Simulation summary

| Formula | Space group | Case | Method | Volume [Å³ per atom] | expt. |
|---|---|---|---|---|---|
| tetragonal Ge4S2SeTe | I-4m2 | - | PBE | 23 | - |
| trigonal MoN2Ru | P-3m1 | - | PET-OMat-S (machine-learned potential) | 10 | - |
| orthorhombic Al3Cu2Pt | Fmm2 | pressure: 1.5 GPa | PBEsol | 14 | - |
| cinnabar (HgS) | - | (10-10)-plane biaxial strain: -2.25% | PBE+D3(BJ) | 23 | unstrained HgS (P3221): volume = 23.55 Å³/atom (diffraction) |
| Ba2ZrPbO6 | P4/mmm | -1.5% biaxial strain in the (001) plane | PBE | 15 | - |
| rhombohedral As3GaIn3P | R3m | -3% strain applied along the [11-20] axis | GFN1-xTB (tight binding) | 26 | - |
| tetragonal Al2GaN4Sc | P4mm | - | PBE | 10 | - |
| monoclinic C2HfTa | C2/m | C2/m-ordered | r2SCAN | 12 | - |
| trigonal GeSSe | P3m1 | (0001)-plane biaxial strain: -1.6% | PBE+D3 | 21 | - |
| trigonal FeNi3Si2 | P-3m1 | pressure: 3 GPa | PBE | 11 | - |
| CdInGaO4 | Imma | -2.25% biaxial strain in the (100) plane | PBE | 13 | - |
| L12 Ni3Pt | - | - | revPBE | 12 | - |
| hexagonal BaPt5 | P6/mmm | (11-20)-plane biaxial strain: -0.5% | PET-MAD-S 1.6 (machine-learned potential) | 19 | - |
| fluorite-type LaH2 | Fm-3m | - | r2SCAN | 15 | volume = 15.09 Å³/atom (diffraction) |
| KAu3S2 | C2/m | +1.5% uniaxial strain along [001] | PET-MAD-S 1.6 (machine-learned potential) | 27 | - |
| tetragonal MoNi3Pt2Si6 | P4mm | - | SevenNet-l3i5 (machine-learned potential) | 13 | - |